Calculated properties

Mn2PtNi5 (space group Pmmm), +2% uniaxial strain along [100]
functional: DFT-PBEsol
volume: 11.5 Å³/atom

LaSb2FeO6 (space group R3), at 7.5 GPa
functional: DFT-PBEsol
volume: 13.0 Å³/atom

α-lithium aluminum oxide, (11-20) plane strained biaxially by +1%, remaining dimensions unchanged
functional: SCAN
calculated smallest direct gap: 7.610 eV

Ba₃CaH₈ (space group Pm-3m, No. 221)
functional: DFT-PBE
remark: doubtful
lowest optical phonon at the zone centre (negative if imaginary): -130.0 cm⁻¹
mean electronic relative permittivity: 3.837
long-wavelength refractive index (mean over directions): 1.959

TiPtSe₂Te₂ (space group P-3m1, No. 164), P = 4 GPa
functional: rev-vdW-DF2
change in volume: -6.762 %

CdMgTe₂ (space group P3m1, No. 156), biaxial ε∥ = +1.6%, (0001) plane
functional: PET-MAD-S 1.6 (machine-learned potential)
volume: 35.2 Å³/atom

SrTiO₃ (STO) (space group P4mm, No. 99)
functional: HSEsol
calculated band gap: 3.30 eV
experiment: SrTiO3 (Pm-3m): band gap 3.2 eV (298 K)

rock-salt thorium monocarbide (space group Fm-3m, No. 225)
functional: rVV10
elastic constant C44: 78.45 GPa
Poisson's ratio (Hill average): 0.269
longitudinal speed of sound in a polycrystal: 4.717 km/s
transverse speed of sound in a polycrystal: 2.651 km/s
elastic Debye temperature: 325.7 K
experiment: Debye temperature 262 K (calorimetric, heat capacity)

Cs₄TiSnI₁₂ (space group R-3m, No. 166)
functional: DFT-PBE
formation energy: -1.16 eV/atom

hcp Re (space group P63/mmc), at 10 GPa
functional: DFT (LDA)
density of states within about 0.2 eV of the Fermi level: 0.814 states/eV per atom
mean Fermi velocity: 5.906 10⁵ m/s

Mg₆P₃As (space group R-3m, No. 166)
functional: PET-OMAD-S (machine-learned potential)
remark: without LO-TO splitting
highest zone-center phonon frequency: 375 cm-1

HfTiVN₃ (space group P3m1, No. 156)
functional: WC
remark: doubtful
density of states within about 0.2 eV of the Fermi level: 0.485 states/eV per atom

Ga₃PSb₂ (space group C222₁, No. 20)
functional: r2SCAN+rVV10
calculated band gap: 0.58 eV

TiS2 (space group Pa-3)
functional: DFT (LDA)
density of states within about 0.4 eV of the Fermi level: 0.581 states/eV per atom
shear modulus (Hill average): 35.34 GPa
Young's modulus (Hill average): 96.58 GPa
Poisson's ratio (Hill average): 0.366
longitudinal speed of sound in a polycrystal: 6.791 km/s
transverse speed of sound in a polycrystal: 3.118 km/s

ReTiMo₂Te₈ (space group Pmm2, No. 25)
functional: rVV10
net magnetic moment: 0.02 μB/atom

GaN (gallium(III) nitride) (space group P-6m2, No. 187)
functional: PBE+D3(BJ)
volume: 10.2 Å³/atom
experiment: GaN (P63mc): volume 11.52 Å³/atom (diffraction)

antifluorite disodium oxide, -2.4% uniaxial deformation along [111]
functional: B3LYP
calculated smallest direct gap: 3.717 eV

GaTiO₃ (space group Pm-3m, No. 221)
functional: revPBE
formation energy: -1.74 eV/atom

SrInAl₂As (space group P3m1, No. 156)
functional: AM05
volume: 25.3 Å³/atom

CrCuSeTe (space group P3m1, No. 156), -1.6% uniaxial deformation along [0001]
functional: DFT-PBEsol
net magnetic moment: 0.76 μB/atom

Cs₅Cl₃Br₂ (space group Immm, No. 71)
functional: optB88-vdW
mean electron effective mass: 0.37 m_e

Al13Os4 (space group C2/m), -1.5% uniaxial strain along [100]
functional: DFT-PBE
density of states within about 0.4 eV of the Fermi level: 0.259 states/eV per atom
energy relative to the unstrained cell: 2.464 meV/atom
uniaxial stress, positive in tension: -3.430 GPa

Pt₁₀Zn₃Sn₃ (space group Amm2, No. 38), biaxial ε∥ = -2.4%, (100) plane
functional: DFT-PBEsol
energy relative to the unstrained cell: 13.88 meV/atom
mean in-plane stress, positive in tension: -6.157 GPa

ZrWMo (space group Imma, No. 74), (001) plane strained biaxially by +1%, remaining dimensions unchanged
functional: vdW-DF-C09
density of states within about 0.2 eV of the Fermi level: 0.513 states/eV per atom
energy relative to the unstrained cell: 5.453 meV/atom
mean in-plane stress, positive in tension: 4.589 GPa